W2Mo3S2Se8 in Cm, sheet, 1 layer | rVV10 | hole eff. mass (directional harmonic avg.) 0.574 m_e
PbRuO3 in P21/m | HSE06+D3 | hole eff. mass (directional harmonic avg.) 0.732 m_e
ordered Sc0.3In0.1Ga0.2Al0.4N in C2 | GGA-PBEsol (remark: doubtful: it relaxed to a cell whose proportions differ from the given one's by over 8%) | hole eff. mass (directional harmonic avg.) 1.265 m_e | alloy formation enthalpy from the I-4m2 parent compounds In2GaAl2N5 and Sc2GaAl2N5 -3.911 meV per atom
ordered Y2Se1.5S0.5Te in C2 | r²SCAN (remark: doubtful) | hole eff. mass (directional harmonic avg.) 0.394 m_e
Na4C4PN3 in Fmm2 | optB88-vdW (remark: doubtful) | hole eff. mass (directional harmonic avg.) 3.986 m_e
Ba5Ta4O15 in P-3m1 | GGA-PBEsol | hole eff. mass (directional harmonic avg.) 1.484 m_e
HgS in Pnma | PBEsol+D3 | hole eff. mass (directional harmonic avg.) 0.733 m_e
HfFe2Ge in Fm-3m | r²SCAN | hole eff. mass (directional harmonic avg.) 0.328 m_e | Hill shear modulus 124.7 GPa | Young's modulus E in the Hill approximation 313.5 GPa | elastic constant C11 387.7 GPa | elastic constant C12 128.2 GPa
Cs2PtF4Cl2 in I4/mmm | GGA-PBEsol | hole eff. mass (directional harmonic avg.) 2.362 m_e | Hill shear modulus 7.05 GPa | Young's modulus E in the Hill approximation 18.03 GPa | elastic constant C11 37.96 GPa | elastic constant C12 9.56 GPa
La3ScO6 in R3 | r2SCAN-L (remark: doubtful: the cell isn't fully relaxed) | hole eff. mass (directional harmonic avg.) 1.992 m_e | alloy formation enthalpy from the R-3c parent compounds La2O3 and Sc2O3 23.35 meV per atom
PoBiBr in P3m1, sheet, 1 layer | MS0 | hole eff. mass (directional harmonic avg.) 0.408 m_e
Sr2Zn3O5 in Immm | r²SCAN | hole eff. mass (directional harmonic avg.) 1.274 m_e
BaRa3Te4 in Pm-3m | HSEsol+SOC | hole eff. mass (directional harmonic avg.) 0.327 m_e | Hill shear modulus 17.07 GPa | Young's modulus E in the Hill approximation 43.36 GPa | maximum zone-centre vibrational frequency of the computational cell 94.44 cm⁻¹ | alloy formation enthalpy from the Fm-3m parent compounds RaTe and BaTe 4.757 meV per atom | Poisson's ratio (Hill) 0.270
ordered AgGe0.5Si0.5S2 in Pmn21 | GGA-PBEsol (remark: doubtful) | hole eff. mass (directional harmonic avg.) 0.468 m_e
CsPbBr3 in Cmcm | EV93 | hole eff. mass (directional harmonic avg.) 0.705 m_e; vs experimental value: CsPbBr3 (Pnma): hole mass 0.24 m_e (single crystal, angle-resolved photoelectron spectroscopy)
CsLiMgS2 in I-4m2 | GGA-PBEsol | hole eff. mass (directional harmonic avg.) 1.549 m_e | Hill shear modulus 17.91 GPa | Young's modulus E in the Hill approximation 44.31 GPa | elastic constant C11 65.28 GPa | elastic constant C12 10.91 GPa